Simulation summary

PBE run on HgZn₂SeTe₂ in P3m1, trigonal, neutral mercury-on-tellurium antisite (Hg_Te) (next to 4 Zn), 24-atom supercell finished: theoretical widest gap near the Fermi level = 0.209 eV, theoretical gap between filled and empty levels = 0.209 eV
SCAN run on Ga3PAs2 in Imm2, (010) surface, 17.8 Å film finished: theoretical band gap = 1.16 eV
PBE+D3(BJ) run on CdHgBr₄ in P-4m2, tetragonal, silver substitutional on cadmium (Ag_Cd), 1-in-4 doping, with +2% equibiaxial strain parallel to (001) finished: lattice constant a = 4.257 Å, lattice constant c = 10.91 Å, mean distance from the doped site to its 4 nearest neighbours = 2.632 Å, change in volume per atom = -1.216 %
PBE+D3(BJ) run on Sc₂SeTe₂ in R-3m, rhombohedral, nanosheet, 1 monolayer finished: electron affinity = 4.98 eV
PBE run on TaC, slab cut parallel to the (11-20) plane, thickness of about 8 Å, with substitution of the outermost Ta by Nb finished: work function = 3.72 eV
HSE06 run on ZnCd₃O₄ in P-43m, cubic finished: theoretical band gap = 1.22 eV; vs experiment: ZnCd3O4 (alloy, Fm-3m): optical gap 2.8 eV
r2SCAN run on PbSnS₂ (010) in Amm2, orthorhombic, film thickness 4.1 Å finished: surface energy = 0.21 J/m2
PBEsol run on Ti₃Co₃Ge₂Si in P-6, hexagonal, arsenic substitutional on germanium (As_Ge) (next to 3 Co and 6 Ti), 16.7% As doping finished: density of states within about 0.4 eV of the Fermi level = 0.774 states/eV per atom
PW91 run on TaVC₂ (110) in P4/mmm, tetragonal, film thickness 6.5 Å (remark: doubtful: it includes the strain energy of another functional's geometry) finished: surface energy = 1.45 J/m2
MACE-MPA-0 (machine-learned potential) run on HInO₂ (100) in Pmn2₁, orthorhombic, film thickness 4.9 Å finished: surface energy = 1.29 J/m2
r2SCAN run on TaNbO₅ in P1, triclinic finished: density = 6.536 g/cm³, mean distance to the nearest neighbour = 1.923 Å, lattice constant a = 7.021 Å, lattice constant b = 7.149 Å, lattice constant c = 7.232 Å, mean distance from Ta to its 5 nearest neighbours = 1.971 Å
r2SCAN run on WMoSi4 in Cmmm, (100) surface, 9.0 Å film finished: surface energy = 2.36 J/m2
r2SCAN run on MoSeTe in R3m, rhombohedral finished: mean electron mass = 0.54 m_e
rev-vdW-DF2 run on TaMoO₄ in Pm, monoclinic, nanosheet, 1 monolayer finished: density of states within about 0.2 eV of the Fermi level = 0.310 states/eV per atom
PBEsol run on Hf₆ZrN₇ in C2/m, monoclinic (remark: doubtful: it includes the strain energy of another functional's geometry) finished: energy of formation = -1.96 eV/atom
PBEsol run on Cu₂InGaO₄ in P-3m1, trigonal, neutral oxygen vacancy defect (Vac_O) (next to 1 Cu and 3 Ga), 32-atom supercell finished: theoretical widest gap near the Fermi level = 0.650 eV, theoretical gap between filled and empty levels = 0.650 eV